According to DFT (r2SCAN), NiZr₂P₂ (space group P6₃/mmc) has a lattice constant a of 3.755 Å and a lattice constant c of 13.143 Å. In experiments on it, a = 3.772, c = 12.886 Å (hexagonal NiZr2P2 type, 300 K, powder XRD). According to hybrid DFT (HSE06), polar orthorhombic ZrO₂ whose cation sites are 3.12% Y and 3.12% Ga, with 1.56% of the O sites vacant to compensate (relaxed lattice parameters and positions (zero stress), one Zr₃₀YGaO₆₃ SQS, no configurational averaging) (remark: not checked against measurements) has a lattice constant a of 5.263 Å, a lattice constant b of 5.064 Å and a lattice constant c of 5.094 Å. According to DFT (PBEsol), TiO₂ in its anatase form ((001) film clamped to the lattice of CaRuO3, space group I41/amd, the ideal anatase cell's axes a ≤ b) (remark: not checked against measurements) has a lattice constant a of 3.808 Å, a lattice constant b of 3.808 Å, a lattice constant c of 9.410 Å and a volume per formula unit of 34.12 Å³. According to DFT (PBEsol), Ba-substituted polar orthorhombic Hf₀.₅Zr₀.₅O₂ with Ba on 3.12% of cation sites and 1.56% of the O sites vacant to compensate it ((111) film, equibiaxial strain -3%, one SQS realization, cell contents Zr₁₆Hf₁₅BaO₆₃) (remark: not checked against measurements) has a lattice constant a of 5.193 Å, a lattice constant b of 4.988 Å and a lattice constant c of 5.030 Å. According to DFT (PBEsol), perovskite SrTiO3 with 4 Ca for Sr in 8 formula units (one quasi-random cell, (111) film at 0% biaxial strain, space group P1, pseudocubic axes a ≤ b ≤ c) (remark: not checked against measurements) has a lattice constant a of 3.845 Å, a lattice constant b of 3.853 Å, a lattice constant c of 3.889 Å and a volume per formula unit of 57.61 Å³. According to DFT (r2SCAN), polar orthorhombic ZrO₂ with Si substituting for 6.25% of the cations ((001) film, equibiaxial strain -3%, one SQS realization, cell contents Zr₃₀Si₂O₆₄) (remark: not checked against measurements) has a lattice constant a of 5.168 Å, a lattice constant b of 4.908 Å and a lattice constant c of 5.179 Å. According to DFT (LDA), polar orthorhombic (Pca21) HfO₂ with La on 6.25% of the cation sites and F on 3.12% of the anion sites (relaxed lattice parameters and positions (zero stress), one Hf₃₀La₂O₆₂F₂ SQS, no configurational averaging) (remark: not checked against measurements) has a lattice constant a of 5.216 Å, a lattice constant b of 5.021 Å and a lattice constant c of 5.046 Å. According to r2SCAN+rVV10, layered hexagonal (held flat) AlN with Mg on 16.7% of the cation sites and Ta on 8.33% of the cation sites (clamped to the wurtzite phase's (0001) plane at +1% biaxial strain, one quasi-random Al36Mg8Ta4N48 cell) (remark: not checked against measurements) has a lattice constant a of 3.212 Å and a lattice constant c of 4.380 Å. At the DFT (r2SCAN) level, Heusler AlNbRu₂ (remark: it has a gap in HSE06, so may be no metal) shows a lattice constant a of 6.1545 Å. In the lab, it shows a = 6.135 Å (diffraction). According to DFT (LDA), wurtzite GaN with 16.7% Lu on the cation sublattice ((0001) film, equibiaxial strain +2%, one SQS realization, cell contents Ga₄₀Lu₈N₄₈) (remark: not checked against measurements) has a lattice constant a of 3.302 Å and a lattice constant c of 5.107 Å. According to r2SCAN+rVV10, wurtzite ZnO with 66.7% Mg on the cation sublattice (relaxed lattice parameters and positions (zero stress), one Mg₃₂Zn₁₆O₄₈ SQS, no configurational averaging) (remark: not checked against measurements) has a lattice constant a of 3.257 Å and a lattice constant c of 5.101 Å. According to DFT (LDA), Zr-doped SrTiO₃ perovskite (1 Zr replacing Ti per 4 f.u.) ((111) film clamped to the lattice of SrRuO3, space group P1, pseudocubic axes a ≤ b ≤ c) (remark: not checked against measurements; for one orientation of the dopants) has a lattice constant a of 3.870 Å, a lattice constant b of 3.885 Å, a lattice constant c of 3.918 Å, a volume per formula unit of 58.89 Å³, a mean bond angle at the anions that join octahedra of 165.2 degrees and a largest deviation of a cell angle from 90° of 1.1 degrees. According to r2SCAN+rVV10, sphalerite-type AlN with Ca and Si occupying 25% and 25% of the cation sublattice, respectively (relaxed lattice parameters and positions (zero stress), one Al₂₄Ca₁₂Si₁₂N₄₈ SQS, no configurational averaging) (remark: not checked against measurements) has a lattice constant a of 4.521 Å. At the DFT (LDA) level, NaCl-type Al₀.₈₃Sc₀.₁₇N with Lu substituting 8.33% of the cations (relaxed lattice parameters and positions (zero stress), one Al₃₆Sc₈Lu₄N₄₈ SQS, no configurational averaging) (remark: not checked against measurements) shows a lattice constant a of 4.166 Å. According to DFT (PBEsol), polar orthorhombic (Pca21) HfO2 with In on 3.12% of the cation sites and Ta on 3.12% of the cation sites (stress-free, one quasi-random Hf30InTaO64 cell) (remark: not checked against measurements) has a lattice constant a of 5.230 Å, a lattice constant b of 5.017 Å and a lattice constant c of 5.043 Å. At the RPBE level, Co₂YSi₂ (space group I4/mmm) shows a lattice constant a of 3.9061 Å and a lattice constant c of 9.8294 Å. Experiment gives it a = 3.888, c = 9.734 Å (powder, X-ray diffraction). At the DFT (r2SCAN) level, Co-substituted polar orthorhombic HfO₂ with Co on 6.25% of cation sites and 3.12% of the O sites vacant to compensate it (relaxed lattice parameters and positions (zero stress), one Hf₃₀Co₂O₆₂ SQS, no configurational averaging) (remark: not checked against measurements) shows a lattice constant a of 5.231 Å, a lattice constant b of 5.025 Å and a lattice constant c of 5.080 Å. According to DFT (r2SCAN), hexagonal WC has a lattice constant a of 2.9127 Å and a lattice constant c of 2.8357 Å. Experiment gives it a = 2.9, c = 2.8 Å (hexagonal). At the hybrid DFT (HSE06) level, polar orthorhombic (Pca21) Hf0.5Zr0.5O2 with Y on 6.25% of the cation sites and compensating vacancies on 1.56% of the O sites (stress-free, one quasi-random Hf15Zr15Y2O63 cell) (remark: not checked against measurements) shows a lattice constant a of 5.268 Å, a lattice constant b of 5.061 Å and a lattice constant c of 5.100 Å. At the DFT (r2SCAN) level, Ir₂LaSi₂ (space group P4/nmm) shows a lattice constant a of 4.202 Å and a lattice constant c of 9.973 Å. When Ir2LaSi2 (P4/nmm) is measured, a = 4.187, c = 9.938 Å (powder XRD). According to DFT (r2SCAN), LuPd2Sn (space group Fm-3m) has a lattice constant a of 6.666 Å. In the lab, it shows a = 6.64 Å (polycrystal, powder X-ray diffraction). At the r2SCAN+rVV10 level, the 180° domain wall on (11-20) in wurtzite Al0.750In0.250N (the armchair inversion boundary, one random arrangement of 240 sites) shows a lattice constant a (of a single domain) of 3.206 Å and a lattice constant c (of a single domain) of 5.170 Å. According to DFT (r2SCAN), layered-hexagonal ZnO with zero layer buckling imposed (in-plane cell vectors of the wurtzite phase's (0001) plane scaled by -3% biaxial strain) (remark: not checked against measurements) has a lattice constant a of 3.138 Å and a lattice constant c of 5.165 Å. According to DFT (LDA), wurtzite GaN with Be on 2.08% of the cation sites and O on 2.08% of the anion sites (relaxed lattice parameters and positions (zero stress), one Ga₄₇BeN₄₇O SQS, no configurational averaging) (remark: not checked against measurements) has a lattice constant a of 3.147 Å and a lattice constant c of 5.127 Å. At the DFT (r2SCAN) level, rock salt AlN with Sc on 29.2% of the cation sites (stress-free, one quasi-random Al34Sc14N48 cell) shows a lattice constant a of 4.196 Å. At the hybrid DFT (HSE06) level, wurtzite AlN with Zn on 8.33% of the cation sites and Hf on 8.33% of the cation sites (stress-free, one quasi-random Al40Zn4Hf4N48 cell) (remark: not checked against measurements) shows a lattice constant a of 3.166 Å and a lattice constant c of 5.003 Å. According to DFT (r2SCAN), ZnHf₅Sb₃ (space group P6₃/mcm) has a lattice constant a of 8.557 Å and a lattice constant c of 5.749 Å. When ZnHf5Sb3 (P63/mcm) is measured, a = 8.514, c = 5.747 Å (Hf5Sn3Cu type). At the DFT (r2SCAN) level, GaN with 16.7% cation-site Sc doping in the layered-hexagonal (h-BN-type) phase, layers held planar (on a wurtzite-phase (0001) template at -2% epitaxial strain, single quasirandom Ga₄₀Sc₈N₄₈ supercell) (remark: not checked against measurements) shows a lattice constant a of 3.177 Å and a lattice constant c of 5.443 Å. According to DFT (LDA), Ge-doped rutile TiO₂ (1 Ge replacing Ti in 8 formula units) (P-1 film in (101) orientation, in-plane lattice locked to IrO₂, ideal rutile coordinate system) (remark: not checked against measurements) has a lattice constant a of 4.590 Å, a lattice constant b of 4.440 Å, a lattice constant c of 2.922 Å, a volume per formula unit of 29.77 Å³ and a largest deviation of a cell angle from 90° of 0.1 degrees. According to DFT (PBEsol), anatase TiO2 with 5 Sn for Ti in 8 formula units (one quasi-random cell, stress-free, space group P2, the ideal anatase cell's axes a ≤ b) (remark: not checked against measurements) has a lattice constant a of 3.900 Å, a lattice constant b of 3.900 Å, a lattice constant c of 10.181 Å, a volume per formula unit of 38.70 Å³ and a largest deviation of a cell angle from 90° of 0.1 degrees. According to DFT (r2SCAN), wurtzite ZnO with In on 12.5% of the cation sites and compensating vacancies on 6.25% of the cation sites (stress-free, one quasi-random Zn39In6O48 cell) (remark: not checked against measurements) has a lattice constant a of 3.295 Å and a lattice constant c of 5.154 Å. According to DFT (r2SCAN), Al,V-codoped polar orthorhombic HfO₂ (Pca2₁) with 6.25% Al and 6.25% V on the cation sites (relaxed lattice parameters and positions (zero stress), one Hf₂₈Al₂V₂O₆₄ SQS, no configurational averaging) (remark: not checked against measurements) has a lattice constant a of 5.326 Å, a lattice constant b of 4.970 Å and a lattice constant c of 5.045 Å.